{"compound": "β-Sn3N4", "method": "PBE", "remark": "doubtful; without LO-TO splitting", "ω_max(Γ) [cm-1]": 729}
{"compound": "anatase TiO2", "system": "at 9 GPa", "method": "PBEsol", "remark": "without LO-TO splitting", "ω_max(Γ) [cm-1]": 653, "experimental value": "TiO2 (anatase, I41/amd) at ambient pressure: highest zone-centre phonon 639 cm⁻¹ (powder, Raman)"}
{"compound": "Li2CuO2", "space_group": "Immm", "method": "PBEsol", "remark": "without LO-TO splitting", "ω_max(Γ) [cm-1]": 615}
{"compound": "hexagonal FeAs", "space_group": "P63/mmc, no. 194", "method": "PBEsol", "remark": "not the ground state; without LO-TO splitting", "ω_max(Γ) [cm-1]": 299}